InBO2 (R-3c) / r2SCAN meta-GGA / V/N: 16 Å³ per atom
demicheleite-(Br) (BiSBr) (Pnma) / r2SCAN+rVV10 / principal component of the electric field gradient at the bromine nucleus: -17.11 10²¹ V/m² / EFG asymmetry parameter η at Br: 0.41 / bromine-79 nuclear quadrupole resonance (NQR) frequency: 65.6 MHz / ⁷⁹Br NQCC: 127.7 MHz
tin arsenide (F-43m, cubic) / r2SCAN+rVV10 / V/N: 32 Å³ per atom
cadmium metagermanate (C2/c, monoclinic) / r2SCAN meta-GGA / conduction-band effective mass: 0.29 mₑ
CdTl2Se2 (P-3m1, trigonal) / r2SCAN+rVV10 / V/N: 28 Å³ per atom
Zn3NiLu3Ge2 (P-62m, hexagonal) / r2SCAN meta-GGA / calculated energy gap: 0.0 eV
hexagonal Na3P (P63/mmc) / r2SCAN meta-GGA / V/N: 23 Å³ per atom; vs measured: volume = 23.32 Å³/atom (165 K, diffraction)
CdPt2Mg (P4/mmm, tetragonal) / r2SCAN meta-GGA / electron-phonon resistivity at 300 K: 4 μΩ cm
LiKF2 (Pbca, orthorhombic) / r2SCAN meta-GGA / clamped-ion dielectric permittivity ε(∞): 1.95
dihafnium sulfide (P-3m1, trigonal) / r2SCAN meta-GGA / ΔE_f: -1.1 eV atom⁻¹
Mn2MgSb2 (P-3m1, trigonal) / r2SCAN+rVV10 / hole effective mass in the heaviest direction: 1.73 mₑ / splitting between the top two valence bands at the VBM: 0.14 eV / closest approach in energy of the next band to the lowest conduction band in the vicinity of the CBM: 0.45 eV / minimum splitting between the top two valence bands near the VBM: 0.00 eV
Bi3Rh (Pnma, orthorhombic) / r2SCAN+D4 / spin polarization of the current (negative for minority spin): 0.0 % / square root of the Fermi-surface average of v_F²: 4.76 10⁵ m/s / ω_p,min over all directions: 2.75 eV / ħω_p (max): 4.14 eV / ρλ product: 21.9 10⁻¹⁶ Ω m² / ρλ along the best axis: 15.3 10⁻¹⁶ Ω m²